DFT results

Formula  Space group  Case  Theory  Volume [Å³ per atom]  expt.
monoclinic CZTS  C2  -  DFT-r2SCAN  19.8  Cu2ZnSnS4 (I-4): volume = 20.02 Å³/atom (293 K, diffraction)
Y4HfZr3O14  R-3m  -3% biaxial strain in the (0001) plane  PET-OMat-S (machine-learned potential)  12.8  -
tetragonal AlAuGeSe4  I-4  -  mBEEF  25.3  -
rhombohedral ZnLaGeI  R-3m  -  PET-OMat-S+D3(BJ) (machine-learned potential)  28.5  -
hexagonal In4AuNiLa12  P-62m  -  r2SCAN+rVV10  31.0  -
orthorhombic ordered AuAl0.5Ga0.5S2  I222  -  DFT (LDA)  20.1  -
Sn3Si3C4Ge2  Pmm2  -  DFT-PBEsol  16.1  -
MgCd4S4Te  R3m  -  r2SCAN+SOC  26.6  -